Calculated properties

Au1 O2 Sc1 (space group P63/mmc) by GW (G₀W₀@PBE) -> computed band gap 2.84 eV
Li8 S1 Se3 (space group Pm-3m) by PBE -> bulk modulus 35 GPa
In2AlSb3 (space group I-4m2) by PBEsol -> elastic Debye temperature 218.1 K
Al2 Ir1 Rh1 (space group P4/mmm), SL with (m, n) = (2, 2) by PBEsol -> volume 13.2 Å³/atom
rock salt tantalum monocarbide, +0.5% biaxial strain parallel to (001) by r2SCAN -> volume 11.2 Å³/atom; vs measured: unstrained TaC (Fm-3m): volume = 11.04 Å³/atom (diffraction)
Ge2 S1 Te1 (space group R3m), +0.75% biaxial strain parallel to (0001) by rev-vdW-DF2 -> computed band gap 0.62 eV
C1 Ta1 Ti1 (space group P3m1), lattice fixed to that of TiWC by r2SCAN -> resistivity times mean free path, ρλ (in the basal plane) 8.041 10⁻¹⁶ Ω m², resistivity times mean free path, ρλ (along c) 8.604 10⁻¹⁶ Ω m²
D022 titanium trialuminide, P = 1.5 GPa by PET-OMAD-S (machine-learned potential) (remark: without LO-TO splitting) -> top optical phonon 343 cm-1
cristobalite-like germanium diselenide (space group I-42d) by PBE -> mean electron mass 0.80 m_e
Al1 Ga2 N3 (space group P3m1), +1% biaxial strain parallel to (0001) by PBEsol -> lowest optical phonon at the zone centre (negative if imaginary) 123.8 cm⁻¹, mean lattice thermal conductivity at 300 K 115.0 W/(m K), lattice thermal conductivity across the c axis at 300 K 129.8 W/(m K), lattice thermal conductivity along the c axis at 300 K 85.18 W/(m K), mean lattice thermal conductivity at 300 K with a single isotope of each element 126.3 W/(m K)
rock salt lead(II) sulfide by MACE-MPA-0 (machine-learned potential) -> volume 27.3 Å³/atom; vs measured: volume = 25.86 Å³/atom (120 K, diffraction)
potassium iodide (space group Fm-3m) by PBE -> volume 46.2 Å³/atom; vs measured: volume = 43.78 Å³/atom (diffraction)
Au2 B2 La1 (space group I4/mmm), lattice fixed to that of LaCo2B2 by PBEsol -> resistivity times mean free path, ρλ (along c) 9.225 10⁻¹⁶ Ω m²
rock-salt CsCl (space group Fm-3m) by LDA -> volume 38.1 Å³/atom; vs measured: volume = 43.24 Å³/atom (diffraction)
AlB2-type ZrB2 (space group P6/mmm) by PBE -> volume 10.2 Å³/atom; vs measured: volume = 10.18 Å³/atom (diffraction)
B1 lithium fluoride by LDA -> mean electron mass 0.93 m_e
In1 N3 Sc1 Y1 (space group P3m1) by PBEsol -> mean electron mass 0.46 m_e
lanthanum orthophosphate (space group I41/amd) by PET-OMAD-S (machine-learned potential) -> elastic constant C11 129.0 GPa, elastic constant C12 49.62 GPa, elastic constant C13 64.80 GPa, elastic constant C33 242.8 GPa, elastic constant C44 -0.19 GPa
wurtzite boron phosphide, -3.6% biaxial strain parallel to (11-20) by HSE06 (remark: doubtful: the step to a band edge, which was taken from another method's bands, may not hold here) -> computed smallest direct gap 3.057 eV; vs measured: BP (F-43m): smallest direct gap = 4.25 eV (film, photo- and electroreflectance)
Al1 B1 N2 (space group R3m), under uniaxial strain of +1% in the [0001] direction by PBEsol (remark: doubtful) -> lattice thermal conductivity along the c axis at 300 K 39.06 W/(m K)
Al1 Li1 Si1 (space group F-43m), -2% biaxial strain parallel to (110) by PBEsol -> energy relative to the unstrained cell 7.000 meV/atom, mean in-plane stress, positive in tension -3.408 GPa
cesium bromide (space group Pm-3m), lattice fixed to that of CsCl by AM05 -> Poisson's ratio (Hill average) 0.266, longitudinal speed of sound in a polycrystal 3.002 km/s, transverse speed of sound in a polycrystal 1.696 km/s, elastic Debye temperature 171.4 K; vs measured: unstrained CsBr (CsCl structure, Pm-3m): transverse speed of sound = 1.393 km/s (polycrystal, derived from elastic constants and density, VRH average), Debye temperature = 149 K (298 K, from elastic constants, from room-temperature elastic constants); unstrained CsBr (CsCl type, Pm-3m): longitudinal speed of sound = 2.491 km/s (single crystal, 286 K, Hill average of single-crystal constants, ultrasonic pulse); unstrained CsBr (cubic, Pm-3m): Poisson's ratio = 0.26 (293 K, polycrystal average from single-crystal data)
Bi1 Cd1 K1 (space group P4/nmm) by PBEsol -> shear modulus (Hill average) 10.73 GPa, Young's modulus (Hill average) 27.70 GPa, elastic constant C11 44.38 GPa, elastic constant C12 13.93 GPa, elastic constant C13 13.11 GPa, elastic constant C33 32.00 GPa
LuYO3 (space group P3m1) by SCAN (remark: without LO-TO splitting) -> top optical phonon 523 cm-1